Calculated properties

ScAuAl (space group P-62c, no. 190) ((10-10)-plane biaxial strain: +1.6%) was studied in PBEsol, where its density of states within about 0.4 eV of the Fermi level equals 0.484 states/eV per atom and its mean in-plane stress, positive in tension equals 2.797 GPa.
Zr3TaSi4C8 (space group P1, no. 1) was studied in PBEsol, where its density of states within about 0.4 eV of the Fermi level equals 0.193 states/eV per atom.
Within PBEsol, FeAl5 (space group P-62m, no. 189) (AFM, alternating (10-11) planes) is found to have a density of states within about 0.4 eV of the Fermi level of 0.499 states/eV per atom, a largest spin moment on one atom of 0.000 μB and an energy relative to the ferromagnetic start of -0.66 meV per Fe atom.
Ti3Nb3CN5 (space group P3m1, no. 156) was studied in AM05, where its density of states within about 0.4 eV of the Fermi level equals 0.448 states/eV per atom.
Ti3AlN2 MAX phase was studied in HSE06, where its density of states within about 0.4 eV of the Fermi level equals 0.356 states/eV per atom.
Within vdW-DF2, Ni2AuCuIn8 (space group P422) is found to have a density of states within about 0.4 eV of the Fermi level of 0.530 states/eV per atom.
Within PBEsol, Ti8SnGeN4O2 (space group Imm2, no. 44) (biaxially strained by -3.6% in the (001) plane, cell otherwise fixed) is found to have a density of states within about 0.4 eV of the Fermi level of 0.464 states/eV per atom, an energy relative to the unstrained cell of 48.88 meV/atom and a mean in-plane stress, positive in tension of -20.84 GPa.
Mg2Cu2BiSb (space group P-4m2, no. 115) was studied in r2SCAN, where its density of states within about 0.4 eV of the Fermi level equals 0.126 states/eV per atom, its shear modulus (Hill average) equals 37.75 GPa, its Young's modulus (Hill average) equals 95.78 GPa, its elastic constant C11 equals 123.9 GPa, its elastic constant C12 equals 33.24 GPa and its elastic constant C13 equals 50.07 GPa.
Within PBEsol, TiHf2VO8 (space group C222, no. 21) ((100)-plane biaxial strain: -2%) is found to have a density of states within about 0.4 eV of the Fermi level of 0.294 states/eV per atom, a spin polarisation near the Fermi level of 89.46 %, a largest spin moment on one atom of 0.794 μB, an energy relative to the unstrained cell of 6.304 meV/atom and a mean in-plane stress, positive in tension of -4.030 GPa.
Hf3Nb4N7 (space group C2/m, no. 12) was studied in PBEsol, where its density of states within about 0.4 eV of the Fermi level equals 0.287 states/eV per atom, its shear modulus (Hill average) equals 148.8 GPa, its Young's modulus (Hill average) equals 381.3 GPa, its Poisson's ratio (Hill average) equals 0.281, its longitudinal speed of sound in a polycrystal equals 6.708 km/s and its transverse speed of sound in a polycrystal equals 3.700 km/s.
VAu4 (space group C2/m, no. 12) (biaxially strained by +3% in the (100) plane, cell otherwise fixed) was studied in LDA, where its density of states within about 0.4 eV of the Fermi level equals 0.819 states/eV per atom and its largest spin moment on one atom equals 2.252 μB. Experimentally, unstrained VAu4 (I4/m) has an ordered moment of 1 μB (for V, pulsed-field magnetization).
Within PBEsol, FeSn2 (space group Fddd) (spins ferromagnetic) is found to have a density of states within about 0.4 eV of the Fermi level of 0.741 states/eV per atom, a spin polarisation near the Fermi level of -26.17 % and a largest spin moment on one atom of 1.736 μB. In the lab, FeSn2 (C16 (CuAl2 type), I4/mcm) shows an ordered moment of 1.64 μB (for Fe, 5 K).
Within HSE06, Mg3WPt12 (space group P4/mmm, no. 123) is found to have a density of states within about 0.4 eV of the Fermi level of 0.487 states/eV per atom.
YMn3Ga9 (space group C2/m) was studied in HSE06, where its density of states within about 0.4 eV of the Fermi level equals 0.306 states/eV per atom, its spin polarisation near the Fermi level equals -23.13 % and its largest spin moment on one atom equals 3.534 μB.
Within r2SCAN, TaCo8 (space group I4/mmm, no. 139) (ferromagnetic configuration) is found to have a density of states within about 0.4 eV of the Fermi level of 0.916 states/eV per atom, a spin polarisation near the Fermi level of -66.12 % and a largest spin moment on one atom of 1.671 μB.
Within r2SCAN, Mn2Ir5Rh5 (space group Pmmm, no. 47) ([010]–[100] shear strain: +4.5%) is found to have a density of states within about 0.4 eV of the Fermi level of 0.956 states/eV per atom, a spin polarisation near the Fermi level of 25.50 % and a largest spin moment on one atom of 3.474 μB.
Within mBEEF, KTi2PbO6 (space group C2/c, no. 15) is found to have a density of states within about 0.4 eV of the Fermi level of 0.193 states/eV per atom.
Ni5B2 (space group Cmmm, no. 65) (spin-unpolarized) was studied in SCAN, where its density of states within about 0.4 eV of the Fermi level equals 0.904 states/eV per atom.
Within PBEsol, Co5CuAg6 (space group Cmmm) is found to have a density of states within about 0.4 eV of the Fermi level of 1.081 states/eV per atom, a spin polarisation near the Fermi level of -73.91 %, a shear modulus (Hill average) of 50.78 GPa, a Young's modulus (Hill average) of 136.4 GPa, a largest spin moment on one atom of 1.831 μB and a Poisson's ratio (Hill average) of 0.343.
Within r2SCAN, Ba3Sr3Pb2SiGe3 (space group C2) is found to have a density of states within about 0.4 eV of the Fermi level of 0.368 states/eV per atom, a shear modulus (Hill average) of 21.89 GPa, a Young's modulus (Hill average) of 53.94 GPa, a Poisson's ratio (Hill average) of 0.232, a longitudinal speed of sound in a polycrystal of 3.382 km/s and a transverse speed of sound in a polycrystal of 1.998 km/s.
C26H12Cl4GaSe14 (space group P21/m, no. 11) was studied in HSE06+D3(BJ) (remark: doubtful: the average over energy may be far from the value at the Fermi level itself, and can even change the other way), where its density of states within about 0.4 eV of the Fermi level equals 0.043 states/eV per atom.
Within MS0, LuAu4 (space group C2/m, no. 12) is found to have a density of states within about 0.4 eV of the Fermi level of 0.237 states/eV per atom.
Within PBEsol, Ta5WNb6 (space group Immm, no. 71) is found to have a density of states within about 0.4 eV of the Fermi level of 1.272 states/eV per atom, a shear modulus (Hill average) of 57.46 GPa, a Young's modulus (Hill average) of 157.5 GPa, a Poisson's ratio (Hill average) of 0.371, a longitudinal speed of sound in a polycrystal of 4.623 km/s and a transverse speed of sound in a polycrystal of 2.095 km/s.
Mo6Pt7 (space group R-3m, no. 166) (in the Ta6Pt7 lattice) was studied in AM05, where its density of states within about 0.4 eV of the Fermi level equals 0.951 states/eV per atom.